DFT results

GGA-PBE gives La₂LuAlO₆ (space group R3̄) a hole effective mass (harmonic mean over directions) of 1.504 mₑ.
GGA-PBE predicts that ordered AgCl₀.₅Br₀.₅ (space group Imma) (+2.4% biaxial strain in the (001) plane) has a computed minimum direct band gap of 0.615 eV.
GGA-PBE predicts that AgCuAl2 (space group Cm) (-0.8% uniaxial strain along [001]) has a cell volume per atom of 15.4 Å3/atom.
PBE0@PBE gives corundum-type indium(III) oxide (space group R3̄c) (+3% biaxial strain in the (0001) plane) a computed VBM–CBM gap of 2.98 eV. In the lab, unstrained In2O3 (corundum type, R-3c) shows a band gap of 3.0 eV (approximate).
LDA predicts that NaLaHf2O6 (space group P4/mmm) (remark: doubtful: it includes the strain energy of another functional's geometry) has an E_f of -3.54 eV/atom.
revPBE gives ordered InP₀.₂₅As₀.₂₅Sb₀.₅ (space group I4̄) (+1.5% biaxial strain in the (001) plane) a computed VBM–CBM gap of 0.00 eV.
r²SCAN gives Li8IrO6 (space group R-3) (at 2.5 GPa) a DOS within ~0.4 eV of E_F of 0.247 states/eV per atom, a spin polarization near the Fermi level of -54.00 % and a max. atomic spin moment m_s of 0.675 μ_B.
GGA-PBEsol predicts that Ga₇As₃Sb₄ (space group Cm) has an E_f of -0.18 eV/atom.
LDA gives chalcopyrite ZnSnAs2 (space group I-42d) a cell volume per atom of 24.9 Å3/atom. As measured, ZnSnAs2 (I-42d) has a volume of 25.04 Å³/atom (diffraction).
LDA gives ordered Ba₀.₅Ca₀.₅FCl (space group P4mm) an E_f of -3.47 eV/atom.
GGA-PBEsol predicts that FeB-type TiSi (space group Pnma) has a cell length a of 6.452 Å, a unit-cell parameter b of 3.621 Å, a unit-cell parameter c of 4.963 Å, a mass density of 4.350 g/cc and an average nearest-neighbor distance of 2.467 Å. Measurements on TiSi (Pnma) find a = 6.55, b = 3.64, c = 4.99 Å (published cell of synthetic TiSi, on the paper's own axes) and a density of 4.21 g/cm³ (X-ray).
GLLB-SC gives GeSi₂O₆ (space group C2) (+2.4% uniaxial strain along [001], other dimensions held) an electron effective mass of 0.59 mₑ.
r²SCAN predicts that yttrium platinum bismuthide (space group F4̄3m) has a cell volume per atom of 25.1 Å3/atom.
LDA predicts that zirconium ditelluride (space group P3̄m1) (+3% biaxial strain in the (0001) plane) has a cell volume per atom of 29.8 Å3/atom.
PET-OMat-S (machine-learned potential) predicts that InWO₃ (space group Pm3̄m) (-1.5% uniaxial strain along [001]) has an energy relative to the unstrained structure of 2.101 meV/atom and an applied uniaxial stress (σ > 0 for tension) of -3.360 GPa.
GGA-PBEsol predicts that Ba2ZnN2 (space group I4/mmm) (-3% biaxial strain in the (100) plane) (remark: doubtful) has a minimum distance from Ba to its nearest neighbors of 2.512 Å.
GGA-PBEsol gives Cd2TiSnO6 (space group R3) (+2% biaxial strain in the (0001) plane, other dimensions held) a mean in-plane stress σ_∥ (positive = tensile) of 7.543 GPa.
PET-MAD-S 1.6 (machine-learned potential) predicts that InGaO₃ (space group R3c) (-0.8% biaxial strain in the (11-20) plane) has a cell volume per atom of 10.9 Å3/atom. In experiments on unstrained InGaO3 (P63/mmc), the volume is 11.42 Å³/atom (diffraction).
PET-OMat-S (machine-learned potential) gives Nb₂TiVO₈ (space group Pmmm) a cell volume per atom of 11.6 Å3/atom.
GGA-PBEsol predicts that MnCo7 (space group P4/mmm) (+4.5% uniaxial strain along [100]) (remark: doubtful) has a DOS within ~0.2 eV of E_F of 1.544 states/eV per atom, a spin polarization near the Fermi level of -21.41 %, a max. atomic spin moment m_s of 1.835 μ_B and an energy relative to the unstrained structure of 12.56 meV/atom.
GGA-PBEsol predicts that FeCr₂Se₄ (space group C2/m) (+3% biaxial strain in the (010) plane, other dimensions held) has a DOS within ~0.2 eV of E_F of 1.006 states/eV per atom.
GGA-PBEsol gives BiSbTe (space group P3m1) (+4.5% uniaxial strain along [1-100]) (remark: doubtful) an energy relative to the unstrained structure of 8.401 meV/atom.
PET-OMat-S (machine-learned potential) gives ordered Sb₀.₅P₀.₅AsGa (space group Imm2) (remark: without LO-TO splitting) a top zone-centre optical mode of 295 1/cm.
WC predicts that ordered Ga₀.₇₅Al₀.₂₅P₀.₈₇₅As₀.₁₂₅ (space group P3m1) (+2.25% biaxial strain in the (0001) plane, other dimensions held) has a hole effective mass (harmonic mean over directions) of 0.279 mₑ.
GGA-PBE gives Ti₂NbCo₂Al₃ (space group Pmm2) a net spin moment of 0.16 Bohr magnetons per atom.
GGA-PBE gives Re11MnSi4 (space group Amm2) a cell volume per atom of 14.1 Å3/atom.
GGA-PBE gives WGa₂B₂ (space group Imm2) (-2.4% biaxial strain in the (100) plane) a maximum distance from B to its first-shell neighbors of 1.700 Å and a lattice strain perpendicular to the (100) planes of 1.696 %.
RPBE gives Heusler MnRu₂Si (space group Fm3̄m) (+1.5% biaxial strain in the (001) plane) a DOS within ~0.2 eV of E_F of 0.578 states/eV per atom, an avg. Fermi velocity v_F of 2.952 10⁵ m/s, a spin polarization near the Fermi level of 95.47 % and a max. atomic spin moment m_s of 2.842 μ_B.
LDA predicts that Sc5AlN6 (space group R3) (on the lattice of Ga5AlN6) (remark: doubtful) has a hole effective mass (harmonic mean over directions) of 2.268 mₑ.
PW91 gives hcp scandium (space group P6₃/mmc) a cell volume per atom of 24.4 Å3/atom. In the lab, it shows a volume of 24.81 Å³/atom (diffraction).
GGA-PBEsol gives ordered CsSnBr₁.₅I₁.₅ (space group Pmmm) (remark: doubtful: it includes the strain energy of another functional's geometry) an E_f of -1.20 eV/atom.
r²SCAN predicts that dinickel germanide (space group P6₃/mmc) has a DOS within ~0.2 eV of E_F of 0.601 states/eV per atom.